Calculated properties

Calculations on W4Nb3 (I4/mmm) with PET-OMat-S (machine-learned potential) yield an atomic volume of 17 A^3/atom.
With LDA, we obtain for SiGe₃ (R3m, rhombohedral) (+3% biaxial strain in the (0001) plane) an atomic volume of 23 A^3/atom.
With r2SCAN+rVV10, we obtain for MoCu₂Ni (P4/mmm, tetragonal) (remark: doubtful: a missing or small moment may come from starting with too little spin, or none) a D(E) averaged from about 0.2 eV below to about 0.2 eV above E_F of 1.316 states/eV per atom and a ⟨v_F⟩ of 2.709 10⁵ m/s.
With LDA, we obtain for Ta4AuC2P (P-6m2) an atomic volume of 14 A^3/atom.
With BEEF-vdW, we obtain for Ca₄YScSe₆ (C2/m, monoclinic) an atomic volume of 25 A^3/atom.
With PET-MAD-S 1.6 (machine-learned potential), we obtain for AgCu6Si (P-6m2) an atomic volume of 12 A^3/atom.
With HSE06, we obtain for WMoSn (I4/mmm) (+1% biaxial strain in the (001) plane) a computed energy band gap of 0.0 eV.
Calculations on TaW₂Nb (F4̄3m, cubic) with LDA (remark: doubtful) yield a ⟨v_F⟩ of 7.517 10⁵ m/s.
With HSE06, we obtain for MgTeO₄ (I4̄, tetragonal) a computed energy band gap of 5.1 eV.
Calculations on elpasolite Cs₂AgBiCl₆ with r2SCAN yield an atomic volume of 32 A^3/atom. When it is measured, the volume is 31.43 Å³/atom (293 K, diffraction).
With PBEsol, we obtain for Rb₂AuF (R3̄m, rhombohedral) (remark: without LO-TO splitting) a highest optical phonon frequency at Γ of 165 cm⁻¹.
Calculations on TiAs (P6₃/mmc, hexagonal) (+3% uniaxial strain along [11-20]) with LAK yield a D(E) averaged from about 0.2 eV below to about 0.2 eV above E_F of 0.489 states/eV per atom, an energy difference ΔE with respect to the unstrained lattice of 8.065 meV/atom and a σ (uniaxial, tension positive) of 4.612 GPa.